Compound & Space group & Case & experiment & Theory & Cell volume per atom [Å3/atom] \\
\hline
tetragonal Al$_{3}$CoTi$_{2}$ & P4/mmm, #123 & - & - & SOGGA & 14.2 \\
cubic MgO$_{2}$ & - & -3% uniaxial strain along [001] & - & MACE-MPA-0 (machine-learned potential) & 9.7 \\
Cu3Au-type Ir$_{3}$Nb & - & +3% uniaxial strain along [110] & unstrained Ir3Nb (Pm-3m): volume = 14.72 Å³/atom (diffraction) & OFR2 & 14.9 \\
triclinic Ta$_{2}$La$_{4}$Na$_{2}$S$_{11}$O & P1, #1 & at 1.5 GPa & - & PET-OMat-S (machine-learned potential) & 22.3 \\
hexagonal AlRuY & P-6m2, #187 & - & - & BEEF-vdW & 19.9 \\
H-phase AlTi$_{2}$N & - & - & - & LDA & 12.6 \\
SiO2 & I41/amd & - & SiO2 (P3221): volume = 12.56 Å³/atom (diffraction) & PET-OMat-S (machine-learned potential) & 8.8 \\
tetragonal AlZn$_{2}$CuS$_{4}$ & I-42m, #121 & - & - & r²SCAN+D3(BJ) & 18.7 \\